Computed values

[LDA] cubic C (Fd-3m): longitudinal wave velocity of the polycrystalline aggregate = 18.14 km s⁻¹, transverse elastic wave velocity in the polycrystal = 12.24 km s⁻¹, Debye temperature Θ_D from the average sound velocity = 2248 K; vs experimental value: longitudinal speed of sound 17.5 km/s (diamond), transverse speed of sound 12.8 km/s (diamond), Debye temperature 1860 K (diamond, approximate)
[PET-OMAD-S (machine-learned potential)] SiO2 (Cc), -3% uniaxial strain along [100]: strain energy E_s = 1.961 meV atom⁻¹, stress along the uniaxial loading direction (positive for tension) = -1.361 GPa
[r2SCAN+rVV10] hexagonal NbTiS4 (P-6m2), sheared by +1.12% between the [11-20] and [1-100] axes: DOS near E_F (about ±0.2 eV) = 0.481 states/eV per atom
[PBE] hexagonal TiMn2 (P63/mmc), (0001)-plane biaxial strain: -1.2%: volume per atom = 12.5 Å³/atom; vs experimental value: unstrained TiMn2 (P63/mmc): volume 13.38 Å³/atom (diffraction)
[revPBE] ZrWC (P3m1): DOS near E_F (about ±0.2 eV) = 0.513 states/eV per atom, average electron speed at the Fermi level = 2.127 10⁵ m/s
[PBEsol+D3(BJ)] Janus SnSSe, (0001)-plane biaxial strain: -0.8%: computed energy gap = 0.70 eV; vs experimental value: SnSSe (alloy, P-3m1): band gap 1.59 eV (nanostructure, diffuse reflectance)
[PET-OMat-S (machine-learned potential)] cubic TiPdAgIn (F-43m), pressurized to 4 GPa: volume per atom = 17.0 Å³/atom
[r2SCAN] K4CrPtF12 (R-3m), +1.5% biaxial strain in the (0001) plane: magnetization M = 0.11 μB/atom
[RPBE] rhombohedral MgHgSe2 (R3m) (remark: without LO-TO splitting): ω_max(Γ) = 251 cm-1
[PBE] Ba2YNbO6 (Fm-3m), on the lattice of Ba2ScNbO6: average nearest-neighbor distance = 2.182 angstrom, average Y-site bond length (6 nearest neighbors) = 2.176 angstrom
[PBEsol] rhombohedral TiSiC2 (R3m), +3.6% uniaxial strain parallel to [0001]: volume per atom = 11.8 Å³/atom
[PBE+D3(BJ)] trigonal W4Se5Te3 (P3m1), -2.25% uniaxial strain parallel to [1-100] (remark: doubtful: the gap is so narrow that the bands may be inverted): direction-averaged hole mass m_h (harmonic mean) = 1.353 m_0
[PBE+D3(BJ)] orthorhombic Sb2Se3 (Pnma), (100) in-plane biaxial strain of +2%, no out-of-plane cell relaxation: direction-averaged hole mass m_h (harmonic mean) = 0.482 m_0, strain energy E_s = 5.820 meV atom⁻¹, mean in-plane stress σ_∥ (positive = tensile) = 1.725 GPa
[PBEsol] Al2PAs (R3m), on the lattice of Ga2PAs: Debye temperature Θ_D from the average sound velocity = 442.7 K
[PBEsol] MgPbO2, 2D form, -3% in-plane biaxial strain: average nearest-neighbor distance = 2.040 angstrom, thickness excluding van der Waals radii = 1.650 angstrom, min. O–1NN distance = 1.958 angstrom, distance from oxygen to the furthest atom in its first coordination sphere = 1.958 angstrom
[PET-OMAD-S+D3(BJ) (machine-learned potential)] trigonal Sn2S3Se (P3m1), pressurized to 1.5 GPa: volume per atom = 21.0 Å³/atom
[PBEsol] rhombohedral BiInO3 (R-3): formation energy = -1.43 eV per atom
[r2SCAN] Ruddlesden-Popper Sr2ZrO4, (001)-plane biaxial strain: -1.5% (remark: doubtful): electron band mass = 0.53 m_0
[LDA] rhombohedral CsPbCl3 (R3m): volume per atom = 33.1 Å³/atom; vs experimental value: CsPbCl3 (Pm-3m): volume 35.22 Å³/atom (diffraction)
[PBEsol] tetragonal CdCoO2 (P-4m2), uniaxial ε_[110] = +1%, ε_⊥ = 0: largest on-site spin moment = 2.316 Bohr magnetons, strain energy E_s = 0.460 meV atom⁻¹, stress along the uniaxial loading direction (positive for tension) = 1.415 GPa
[HSEsol] rhombohedral LaYGa2O6 (R32): computed min. direct gap = 5.653 eV
[PBE] rhombohedral AgScS2 (R3m): formation energy = -1.22 eV per atom
[vdW-DF-cx] cubic CsNbSe3 (Pm-3m): formation energy = -0.95 eV per atom
[r2SCAN] rhombohedral CsKH6SnO6 (R3), (0001)-plane biaxial strain: +3%: computed min. direct gap = 4.314 eV
[PBE] CaPbHf2O6 (Amm2): direction-averaged hole mass m_h (harmonic mean) = 0.589 m_0
[r2SCAN] cubic GeTiO4 (F-43m), (001)-plane biaxial strain: -4.5%: strain energy E_s = 22.31 meV atom⁻¹, mean in-plane stress σ_∥ (positive = tensile) = -3.344 GPa
[PET-OMat-S (machine-learned potential)] Mg2CdCo3O6 (P3m1): compression modulus = 149 GPa
[GW (G₀W₀@PBEsol)] cubic MgO (Fm-3m): computed energy gap = 6.87 eV; vs experimental value: band gap 8.0 eV (rock-salt, approximate value)
[PET-OMAD-S (machine-learned potential)] orthorhombic Ag6ZnSn (Pmm2): lowest zone-centre optic mode frequency (negative when imaginary) = 59.94 cm-1
[PBE] orthorhombic ZnHgSeTe (Pmm2), (001)-plane biaxial strain: +1.5%: strain energy E_s = 1.975 meV atom⁻¹, mean in-plane stress σ_∥ (positive = tensile) = 0.705 GPa
[r2SCAN] W2Co3Ni3 (Pmmm) (remark: doubtful: it includes the strain energy of another functional's geometry): formation energy = 0.13 eV per atom
[mBJ] YLuTa2O8 (C2), -2.4% biaxial strain in the (001) plane (remark: doubtful): direction-averaged hole mass m_h (harmonic mean) = 2.622 m_0